Simulation summary

crystal, symmetry, case, functional, remark, result, measured
TiMoCN, P3m1, -, PET-OMAD-S (machine-learned potential), -, volume 10 Å³ per atom, -
TiVWGe6, P2, +1.2% uniaxial strain along [010], MACE-MPA-0 (machine-learned potential), -, "energy relative to the unstrained cell 1.895 meV/atom; uniaxial stress, positive in tension 3.293 GPa", -
WTa3, P4/mmm, -, DFT (PBE), -, volume 18 Å³ per atom, -
Fe4Co3Pd, P4/mmm, -, AM05, -, volume 12 Å³ per atom, -
Hf5Al2C3, R-3m, -, rVV10, doubtful, density of states within about 0.2 eV of the Fermi level 0.243 states/eV per atom, -
4H-SiC, P63mc, ε_biax = +2% in the (0001) plane, GW (G0W0@PBE), -, computed band gap 2.9 eV, "unstrained SiC (4H, P63mc): band gap 3.2 eV (298 K)"
Cs2KYF6, Fm-3m, -, rev-vdW-DF2, -, electron effective mass 0.46 electron masses, -
GdIrRh2Ge2, Imma, -, PBE+U, -, formation energy -0.7 eV per atom, -
Ti4VCN4, R3m, uniaxial strain ∥ [0001]: +0.5%, DFT (r2SCAN), -, computed band gap 0.0 eV, -
WMoSe4, Pmma, +2% biaxial strain in the (100) plane, PBE+D3(BJ), -, volume 20 Å³ per atom, -
Ba3Ti2SnO9, Pmm2, +3% uniaxial strain along [010], rigid-ion Morse (force field), doubtful, "energy relative to the unstrained cell 5.609 meV/atom; uniaxial stress, positive in tension 4.377 GPa", -
CuInTe2, P3m1, -, DFT (PBE), doubtful, elastic constant C44 12.46 GPa; Poisson's ratio (Hill average) 0.316; longitudinal speed of sound in a polycrystal 3.316 km/s; transverse speed of sound in a polycrystal 1.720 km/s; elastic Debye temperature 182.3 K, "CuInTe2 (I-42d): longitudinal speed of sound 3.516 km/s (polycrystal, 295 K, ultrasonic pulse-echo), transverse speed of sound 1.85 km/s (at room temperature, by ultrasonic pulse-echo, on a polycrystal); CuInTe2 (chalcopyrite, I-42d): Debye temperature 195 K; CuInTe2 (I-42d): Poisson's ratio 0.313"
Mg2SnGeO6, R3, -, SevenNet-l3i5+D3(BJ) (machine-learned potential), -, bulk modulus 177 GPa, -
In4P3Cl3, P-1, ε_biax = +2% in the (001) plane, optB88-vdW, -, volume 26 Å³ per atom, -
Na3Au, Fm-3m, -, DFT (PBEsol), doubtful; without LO-TO splitting, highest zone-center phonon 171 cm⁻¹, -
Mn6InSnC2, P4/mmm, -, WC, -, magnetic moment 0.7 μB per atom, -
CdZnAsI, R3m, -, PET-OMAD-S (machine-learned potential), -, volume 30 Å³ per atom, -
ordered Hf0.5Zr0.5N, P-6m2, -, vdW-DF-C09, doubtful, mean Fermi velocity 4.832 10⁵ m/s, -
TlGaSeTe, Fmmm, -, DFT (r2SCAN), "doubtful: the k-points may have missed a band edge, or a crossing of bands", computed band gap 0.6 eV, -
CsLuS2O8, C2/m, ε_biax = +1% in the (100) plane, DFT (r2SCAN), doubtful, hole mass (harmonic mean over directions) 3.760 m_e, -
PdCu3As2, P-4m2, -, DFT (LDA), -, formation energy -0.1 eV per atom, -
TaNb5N6, C2/m, constrained to the TaMo5N6 lattice, DFT (LDA), -, mean distance to the nearest neighbour 2.154 Å; mean distance from the Nb site to its 6 nearest neighbours 2.162 Å, -
K2PtSeS, Pmmm, ε_biax = -2.4% in the (001) plane, DFT (LDA), without LO-TO splitting, highest zone-center phonon 358 cm⁻¹, -
4H-Ge, -, ε_biax = +1.5% in the (0001) plane, DFT (LDA), -, lowest optical phonon at the zone centre (negative if imaginary) 49.69 cm⁻¹, -